Simulation summary

With r2SCAN+rVV10, we obtain for BeSiB₂S₆ (C2) a calculated band gap of 2.36 eV. Calculations on the (110) surface of AgBS2 (I-42d) with r2SCAN yield a valence band maximum below the vacuum level of 5.88 eV. Calculations on CaSO4 (I41/amd) with DD-r2SCANH yield a calculated band gap of 10.48 eV. Calculations on Ca₉Hg₁₁O₂₀ (P1̄) (gap: HSE06, wavelength: 589, thickness: 500) with r2SCAN yield a calculated Kane energy E_P of the lowest direct interband transition of 0.01 eV. Calculations on Y₂ZnO₂ (I4/mmm) with r2SCAN yield a formation energy per atom of -2.57 eV per atom. With r2SCANh, we obtain for VWO4 (P2/c) a calculated band gap of 1.19 eV. With Boltzmann transport at a constant relaxation time (r2SCAN's bands fitted to HSE06's, with spin-orbit coupling), we obtain for orpiment (As2S3) (P21/c) (temperature: 600, bands: hse06, doping: 21) a Seebeck coefficient at 600 K and a hole concentration of 10²¹ cm⁻³ in the constant relaxation time approximation of 105 μV/K, a conductivity effective mass m*_c at 600 K for a hole concentration of 10²¹ cm⁻³ of 1.78 m₀, a complexity factor N_v*K* for p-type doping of 10²¹ carriers/cm³ at 600 K of 1.1, a maximum p-type power factor at 600 K (τ = 10 fs) of 20.2 μW/(cm K²), a maximum p-type power factor along the best axis at 600 K (τ = 10 fs) of 36.7 μW/(cm K²) and a ratio of the maximum p-type power factor along the best axis to the worst-axis power factor at the same carrier concentration and 600 K of 3.1. In the lab, TaB2 (hexagonal, P6/mmm) shows a formation enthalpy of -209.2 kJ/mol (298 K). Calculations on TaB2 (P63/mmc) with r2SCAN yield a formation energy per atom of -0.29 eV per atom. With r2SCAN+rVV10, we obtain for In₂Sb(PF₆)₂Cl₃ (P1) a magnetic moment of 0.00 μ_B/atom. Calculations on Na₄NiRuO₆ (C2) with r2SCAN+U yield a largest atomic magnetic moment of 1.46 μB, a J_s of 0.00 T and an energetic preference for ferromagnetism over the lowest-lying alternative ordering of -25 meV per magnetic atom. When LaAlO3 (R-3c) is measured, the thermal conductivity is 9 W/(m K) (295 K). Calculations on rhombohedral LaAlO₃ (temperature: 300) with PBEsol yield a κ_lat,c (300 K, BTE, PBEsol) of 8.94 W/(m K). Calculations on a (130)-oriented surface of Sb₂TeS₅ (Cmcm) with r2SCAN+rVV10 (remark: perhaps lowered by a distortion) yield a surface energy γ of 0.16 J/m².